1. KLaSTe (R3m): DFT-PBE compression modulus 30 GPa
2. ordered SnBr₀.₅I₁.₅ (P3m1): PBE+D3(BJ) effective mass of electrons 0.39 m0
3. GeNiPtSi (P2₁/m), -2.25% (100) biaxial strain: DFT-PBE first-shell Si bond distance (max.) 2.462 Å, strain perpendicular to the (100) plane 2.728 %
4. diboron trioxide (R-3c), under biaxial strain of +3% in the (0001) plane, other dimensions fixed: r2SCAN+rVV10 calculated smallest valence-to-conduction band gap at the same k-point 5.444 eV
5. CdMg4S4Te (R3m), -1% biaxial strain in the (0001) plane: PET-OMAD-S+D3(BJ) (machine-learned potential) energy relative to the unstrained structure 1.240 meV/atom, direction-averaged in-plane stress σ_ip (positive for tension) -0.835 GPa
6. AuInPtSn (F-43m): MACE-MPA-0 (machine-learned potential) enthalpy of formation -0.2 eV/atom
7. ZrWC (P3m1), -2.25% biaxial strain in the (11-20) plane: DFT-r2SCAN V/N 14 Å^3/atom
8. HfSn (R-3m): DFT-PBEsol V/N 22 Å^3/atom [experimental value: HfSn (P213): volume 21.88 Å³/atom (diffraction)]
9. AlAs₃In₂ (P3m1): DFT (LDA) enthalpy of formation -0.3 eV/atom
10. Se₂TaTe₂W (P3m1), under biaxial strain of +3% in the (0001) plane, other dimensions fixed: rev-vdW-DF2 average nearest-neighbor distance 2.667 Å, shortest W nearest-neighbour distance 2.601 Å, first-shell W bond distance (max.) 2.759 Å
11. Au₇Ta (Im-3m): MACE-MPA-0 (machine-learned potential) V/N 18 Å^3/atom
12. hafnium(IV) selenide, 2D slab, uniaxial ΔL/L_0 = +1.6% along the in-plane direction orthogonal to a shortest lattice vector: HSE06@PBE E_vac − E_VBM 5.8 eV
13. HfZrSe4 (P-3m1): PBE+D3(BJ) lowest optical-branch frequency at the BZ center (negative for an imaginary mode) 26.56 cm⁻¹
14. trimagnesium diantimonide (P-3m1): DFT (LDA) V/N 25 Å^3/atom [experimental value: volume 26.18 Å³/atom (diffraction)]
15. indium(II) sulfide, 2D slab, uniaxial ΔL/L_0 = +0.8% along the in-plane direction orthogonal to a shortest lattice vector: PET-OMAD-S+D3(BJ) (machine-learned potential) energy relative to the unstrained structure 0.315 meV/atom, uniaxial stress as force per unit width (positive for tension) 0.411 N/m
16. beryllium telluride (Fm-3m): GFN1-xTB (tight binding) compression modulus 103 GPa [experimental value: BeTe (F-43m): bulk modulus 66.8 GPa]
17. alpha-quartz germanium(IV) oxide (P3₂21): MACE-MPA-0 (machine-learned potential) arithmetic mean of the Voigt and Reuss shear moduli 25.99 GPa, E_Hill 64.40 GPa, elastic modulus C11 62.51 GPa, elastic modulus C12 23.05 GPa, elastic modulus C13 26.71 GPa, elastic modulus C33 102.5 GPa [experimental value: C11 68.1 GPa (single crystal, Brillouin scattering), C12 22 GPa (single crystal, Brillouin scattering), C13 32 GPa (single crystal, Brillouin scattering), C33 118 GPa (single crystal, Brillouin scattering); GeO2 (amorphous, vitreous): Young's modulus 43.3 GPa (298 K); GeO2 (rutile structure, P42/mnm): shear modulus 150.8 GPa (298 K, isotropic average)]
18. WNi (P4/mmm), -3.6% biaxial strain in the (001) plane: DFT-PBE lowest optical-branch frequency at the BZ center (negative for an imaginary mode) 178.4 cm⁻¹
19. O₁₂Re₃W (Pmm2): rVV10 (remark: doubtful) enthalpy of formation -1.8 eV/atom
20. As₂In₆PSb₃ (Cm): MACE-MPA-0 (machine-learned potential) compression modulus 42 GPa
21. CNb₆P₅ (P2/m): DFT-PBEsol enthalpy of formation -0.7 eV/atom
22. LaNi₃ (R-3m), under biaxial strain of +1% in the (0001) plane, other dimensions fixed: CHGNet 0.3.0 (machine-learned potential) energy relative to the unstrained structure 2.351 meV/atom, direction-averaged in-plane stress σ_ip (positive for tension) 2.389 GPa
23. hexagonal tripotassium bismuthide (P6₃/mmc): DFT (LDA) V/N 41 Å^3/atom [experimental value: volume 45.17 Å³/atom (diffraction)]
24. Sb2Sr2MgFe2O8 (I4/mmm): r2SCAN+rVV10 (remark: doubtful: it includes the strain energy of another functional's geometry) enthalpy of formation -1.9 eV/atom
25. ordered K₀.₅Li₀.₅NbO₃ (R3): SevenNet-0 (machine-learned potential) (remark: without LO-TO splitting) maximum zone-center phonon frequency (no LO-TO splitting) 874 cm⁻¹
26. Co₃GePd₃Si₂ (Pm), sheared by +2.25% between the [001] and [010] axes: DFT-PBEsol average nearest-neighbor distance 2.301 Å, shortest Si nearest-neighbour distance 2.198 Å, first-shell Si bond distance (max.) 2.742 Å
27. ordered InTe₀.₅Se₀.₅, 2D slab: HSE06@PBE (remark: doubtful) conduction band minimum below the vacuum level 4.3 eV
28. AlBP₂ (P3m1): PET-MAD-S 1.6 (machine-learned potential) elastic modulus C44 59.74 GPa
29. manganomanganic oxide (I4₁/amd): DFT-PBE (remark: not the ground state) V/N 12 Å^3/atom [experimental value: volume 11.16 Å³/atom (diffraction)]
30. CaO₆SnSrTi (P4mm): DFT-PBEsol V/N 13 Å^3/atom
31. spinel MgO₄V₂ (Fd-3m): DFT-PBE (remark: not the ground state) density 4.185 g/cm^3, average nearest-neighbor distance 1.988 Å, unit cell dimension a 8.451 Å, minimum V–neighbor distance d_min 2.036 Å [experimental value: density 4.246 g/cm³ (spinel, X-ray density), a = 8.413 Å (spinel)]
32. Ag2PdSn (Pm): DFT-PBE enthalpy of formation -0.1 eV/atom